Zr<sub>2</sub>GaSb<sub>3</sub> (No. 115), Zn atom occupying a Ga lattice site, 1 in 4 by DFT (r2SCAN) → density of states N(E) averaged over approximately E<sub>F</sub> ± 0.4 eV 0.393 states/eV per atom
TaW<sub>2</sub>SnS<sub>8</sub>, neutral S vacancy (next to 2 Sn and 1 W) in a sheet, 36-atom cell by BLYP → density of states N(E) averaged over approximately E<sub>F</sub> ± 0.4 eV 0.242 states/eV per atom
corundum-type titanium(III) oxide, vanadium atom occupying a Ti lattice site, 1 in 16 by r2SCAN+D3(BJ)-ATM → density of states N(E) averaged over approximately E<sub>F</sub> ± 0.4 eV 0.399 states/eV per atom, spin polarisation near the Fermi level 2.01 %, net spin magnetic moment per cell 1.843 Bohr magnetons, largest local magnetic moment (spin contribution) 1.893 Bohr magnetons
CaPdIn<sub>4</sub> (No. 63) by hybrid DFT (HSE06) → density of states N(E) averaged over approximately E<sub>F</sub> ± 0.4 eV 0.308 states/eV per atom
Co<sub>2</sub>FeSi (No. 225) by DFT-LDA → density of states N(E) averaged over approximately E<sub>F</sub> ± 0.4 eV 1.232 states/eV per atom, spin polarisation near the Fermi level -66.05 %, largest local magnetic moment (spin contribution) 2.539 Bohr magnetons; vs experiment: ordered moment 2.6 μB (L2_1 full Heusler, for Fe, 300 K, XMCD at L2)
CrPt<sub>6</sub>Au (No. 123), Ni atom occupying an Au lattice site, 1 in 4 by DFT (r2SCAN) → density of states N(E) averaged over approximately E<sub>F</sub> ± 0.4 eV 1.038 states/eV per atom, spin polarisation near the Fermi level 23.97 %, net spin magnetic moment per cell 12.58 Bohr magnetons, largest local magnetic moment (spin contribution) 2.964 Bohr magnetons
Co<sub>4</sub>Pt<sub>5</sub>Ni (No. 123), Mn atom occupying a Co lattice site (site 2 of 2), 25% Mn by DFT (r2SCAN) → density of states N(E) averaged over approximately E<sub>F</sub> ± 0.4 eV 0.801 states/eV per atom, spin polarisation near the Fermi level -58.49 %, net spin magnetic moment per cell 13.12 Bohr magnetons, largest local magnetic moment (spin contribution) 4.082 Bohr magnetons
NaCrF<sub>6</sub> (No. 225) by BLYP (remark: doubtful: the average over energy may be far from the value at the Fermi level itself, and can even change the other way) → density of states N(E) averaged over approximately E<sub>F</sub> ± 0.4 eV 0.522 states/eV per atom